DFT results

| compound | symmetry | system | theory | result | expt. |
|---|---|---|---|---|---|
| Ta2B | Fddd | - | r2SCAN | atomic volume 14 Å³/atom | Ta2B (I4/mcm): volume 13.56 Å³/atom (diffraction) |
| Li2LaScMg2Sb4 | P-3m1 | - | r2SCAN | incompressibility 48 GPa | - |
| CdZnSbAs | P2_12_12_1 | - | r2SCAN | G-modulus 30 GPa; Young's modulus 77 GPa | - |
| Sc2IrPt | P4/mmm | spin-orbit: if heavy | the bands' velocities (r2SCAN, with PBEsol's spin-orbit correction) | r2SCAN plasma energy including any spin-orbit correction 5.54 eV | - |
| Al3CrO6 | R3 | - | r2SCAN | incompressibility 251 GPa | - |
| Al3AsS3 | Cm | - | r2SCAN+rVV10 | volumetric mass density 2.70 g/cc; cohesive energy 4.39 eV per atom | - |
| Sc3ZnAl7Ge | P-1 | (2-21)-oriented surface | r2SCAN | E_vac − E_F 4.3 eV | - |
| Cd2TeS | P-4m2 | (110)-oriented surface | r2SCAN | surface energy γ 0.4 J m-2 | - |
| Hf2TaBe2Ge2 | Immm | spin-orbit: if heavy | Ziman's formula (on r2SCAN's electron-phonon coupling, with PBEsol's spin-orbit correction) | phonon-limited TCR at 300 K (r2SCAN, including any SOC correction) 0.385 % per K | - |
| CoNiPt | Cmcm | (151)-oriented surface | r2SCAN | surface energy γ 2.1 J m-2 | - |
| Cu2SnS2Cl2 | R-3m | - | r2SCAN | magnetic moment 0.0 μB/atom | - |
| CaLaVMoO6 | P21 | - | r2SCAN | magnetic moment 0.0 μB/atom | - |
| Rh2WO6 | P-31m | - | Meep, on r2SCAN+U with the gap of HSE06 | WGP extinction ratio at 365 nm 20.8 dB; WGP transmittance at 365 nm 69 % | - |
| Be9Sb2SiTe8 | P-4m2 | - | HSE06 | calculated energy gap 1.7 eV | - |
| WMo3 | Fm-3m | - | r2SCAN | root-mean-square band velocity at E_F 8.06 10⁵ m/s | - |
| LiMgIn2S4 | Imma | - | r2SCAN | atomic volume 19 Å³/atom | - |
| Ag2CdTiTe4 | I-42m | temperature: 300, bands: hse06, carriers: holes, doping: 19 | AMSET without the carriers' screening of phonons (r2SCAN's bands fitted to HSE06's, with spin-orbit coupling) | AMSET thermopower at 300 K for 10¹⁹ cm⁻³ hole doping 351 uV/K; AMSET power factor S²σ at optimal hole doping at 300 K 9.2 μW/(cm K²); p-type PF_max (AMSET, best axis, 300 K) 13.7 μW/(cm K²); AMSET peak σS² along the most favorable axis divided by σS² along the least favorable axis at equal p-type doping and 300 K 82.7; ZT_max (p-type, T = 300 K, κ_ph assumed) 0.23 | - |
| Zr2S3 | R-3m | - | r2SCAN+rVV10 | current spin polarization P (majority minus minority) 0.00 %; root-mean-square band velocity at E_F 5.06 10⁵ m/s; lowest intraband plasma frequency over all polarization directions 0.97 eV; resistivity × mean free path (ρλ) 29.5 10⁻¹⁶ Ω m²; ρλ figure of merit along the optimum axis 20.8 10⁻¹⁶ Ω m²; worst-axis ρλ product 181.6 10⁻¹⁶ Ω m² | - |
| RaNiO3 | P6_3/mmc | - | r2SCAN | E_form -1.7 eV per atom | - |
| Tl2SnSiTe4 | P2_1/c | - | HSE06 | calculated energy gap 1.3 eV | - |
| Zn(NH2)F | I4mm | - | r2SCAN | magnetic moment 0.0 μB/atom | - |
| Ag3IO6 | C2/m | (201)-oriented surface | r2SCAN | surface energy γ 0.5 J m-2 | - |
| Li3Ag4AuSi4P8 | P2 | - | r2SCAN | atomic volume 18 Å³/atom | - |
| HfZrB4 | P6/mmm | spin-orbit: if heavy | the Boltzmann equation for a metal (on r2SCAN's electron-phonon coupling, with PBEsol's spin-orbit correction) | phonon contribution to the electrical resistivity at 300 K at the r2SCAN level, with any spin-orbit coupling (SOC) correction included 5.47 μΩ-cm; ρ_el-ph (T = 300 K, lowest-resistivity direction) 5.04 μΩ-cm; ratio of the resistivity along the least conductive direction to that along the most conductive 1.31; electron MFP at 300 K (r²SCAN, incl. SOC correction if any) 44.8 nm; r2SCAN Drude scattering time τ of electrons at 300 K, including any SOC correction 43.8 fs; r2SCAN resistivity of a square wire of width 8 nm at 300 K, including any spin-orbit correction 27.8 μΩ-cm | - |